Crystal, Space group, Case, Theory, Remark, Result, lab value
Ni9 Sc2 Ti1, No. 123, "neutral point defect Ni_Ti, 48-atom host supercell, chemical potentials taken from the elemental phases", DFT-PBEsol, -, defect formation energy 2.7 eV, -
S9 Ta1 Te1 W4, No. 160, "neutral point defect F_i, 45-atom host supercell, chemical potentials taken from the elemental phases", rev-vdW-DF2, doubtful: it includes the strain energy of another functional's geometry, defect formation energy -1.1 eV, -
Al1 As8 Ga4 In3, No. 6, -, DFT-r2SCAN, -, energy of formation -0.4 eV/atom, -
Ag4 Ge1 Sb3 Te8, No. 166, -, DFT (LDA), -, elastic constant C33 85.82 GPa; elastic constant C44 37.18 GPa; Poisson's ratio (Hill average) 0.322, -
Nb2 S8 Ta1 W1, No. 187, "neutral point defect V_S (site 3 of 4), 48-atom host supercell, chemical potentials taken from the elemental phases", PET-OMat-S (machine-learned potential), doubtful: it includes the strain energy of another functional's geometry, defect formation energy 2.4 eV, -
Cl6 Os1 Tl1, No. 166, -, DFT-HSE06, -, calculated widest gap near the Fermi level 2.080 eV; calculated gap between filled and empty levels 2.080 eV; largest spin moment on one atom 2.145 μB, -
PdSnSe2, R-3m, -, r2SCAN+SOC, -, volume 21 Å³/atom, -
Ag1 Cl6 K2 V1, No. 164, "neutral point defect Vac_Cl, 30-atom host supercell, chemical potentials taken from the elemental phases", DFT-PBEsol, -, defect formation energy 2.1 eV, -
Al2 Ga4 N3 P3, No. 3, "point defect Sn_P (next to 4 Ga), site fraction 1/6", DFT-HSE06, -, calculated gap between filled and empty levels 0.000 eV, -
ZrAuIn, P-62m, "(10-10) surface, 6.2 Å film", DFT-r2SCAN, -, surface energy 1.6 J/m2, -
Hf2Sn2Ge4SO15, Cm, close pair, DFT-r2SCAN, doubtful: it includes the strain energy of another functional's geometry, interaction energy of the pair (negative for attraction) -0.883 eV, -
Co5 Mn1, No. 123, -, DFT-HSE06, doubtful, net moment 2.1 μB/atom, -
Hg3 Te4 Zn1, No. 121, "(100) surface plane, 12.8 Å thick film", DFT-r2SCAN, -, surface energy 0.4 J/m2, -
C1 Ni6 Zn2, No. 225, "(111) surface plane, 4.2 Å thick film", PBEsol+DMFT, -, largest lasting moment of a d shell in the paramagnet 0.105 μB; largest instantaneous moment of a d shell 1.000 μB, -
Ca1 Cu2 O3, No. 59, "point defect Cr_Ca, site fraction 1/8", DFT-HSE06, "doubtful: the cells may be in different spin or electronic states, so their differences needn't come from the stated change", density of states within about 0.4 eV of the Fermi level 0.059 states/eV per atom, -
Cr4 Sb1 Se8, No. 166, "point defect Cl_Se (3-fold site), site fraction 1/16", DFT-PBEsol, -, density of states within about 0.4 eV of the Fermi level 0.348 states/eV per atom; spin polarisation near the Fermi level 90.75 %; net spin moment of the cell 23.03 μB; largest spin moment on one atom 3.078 μB, -
Bi1 O4 V1, No. 5, "(100) surface plane, 12.6 Å thick film", TASK, -, electron affinity 4.5 eV, -
Au3 Mg1 Zr2, -, "slab cut parallel to the (101) plane, approximately 12 Å in thickness, {301}-oriented in the parent tetragonal frame, mercury in place of the outermost gold", optPBE-vdW, -, work function 4.0 eV, -
chalcopyrite CuAlS2, -, "point defect Au_Al, site fraction 1/8", vdW-DF-cx, -, calculated widest gap near the Fermi level 1.872 eV; calculated gap between filled and empty levels 0.000 eV, undoped CuAlS2 (I-42d): band gap 3.35 eV
Cu3 O5 Sr2, No. 65, "point defect S_O (site 2 of 3), site fraction 1/20", DFT-HSE06, -, density of states within about 0.4 eV of the Fermi level 0.169 states/eV per atom, -
D019 WIr3, No. 194, "point defect Fe_W, site fraction 1/6", GAM, -, density of states within about 0.4 eV of the Fermi level 0.528 states/eV per atom; spin polarisation near the Fermi level 1.33 %; net spin moment of the cell 4.773 μB; largest spin moment on one atom 3.338 μB, -
FeCoNiAl, F-43m, "Mn substituting for Co, 1 in 8", DFT (LDA), doubtful, net spin moment of the cell 31.67 μB, -
Al2 As3 B1, No. 44, "(010) surface plane, 17.1 Å thick film", WC, -, electron affinity 4.1 eV, -
Al8C3N4, R-3m, "Si substituting for C (6-fold site), 1 in 9", optPBE-vdW, -, density of states within about 0.4 eV of the Fermi level 0.107 states/eV per atom, -
Cr2GaN, P63/mmc, "Ni substituting for Cr, 1 in 16", DFT-PBEsol, doubtful, lattice constant a 2.868 Å; lattice constant c 12.18 Å; mean distance from the doped site to its 3 nearest neighbours 2.050 Å; change in volume per atom 0.560 %, -
Ge2 Hf3, No. 127, "point defect Sb_Ge, site fraction 1/12", DFT-HSE06, -, density of states within about 0.4 eV of the Fermi level 0.475 states/eV per atom, -
Cu2 Se1 Si1 Te2, No. 36, "(100) surface plane, 12.2 Å thick film", WC, -, electron affinity 3.8 eV, -
NaSr3TaO6, R-3c, "neutral Sr vacancy, 44-atom cell, from the pure elements", DFT-HSE06, doubtful: it includes the strain energy of another functional's geometry, defect formation energy 9.2 eV, -
As5 Ga1 In7 Sb3, No. 6, -, DFT-r2SCAN, -, calculated gap between filled and empty levels 0.000 eV, -
Ag2 Pd1, No. 139, -, DFT-PBEsol, -, density of states within about 0.2 eV of the Fermi level 0.361 states/eV per atom; mean Fermi velocity 8.806 10⁵ m/s, -
Ni3 Si1, No. 221, "point defect Cu_Ni, site fraction 1/24", DFT-PBEsol, -, substitution energy 0.4 eV, -
Al3 Pt5, No. 55, "point defect Ni_Pt (next to 5 Al and 7 Pt), site fraction 1/20", DFT-HSE06, -, density of states within about 0.4 eV of the Fermi level 0.237 states/eV per atom, -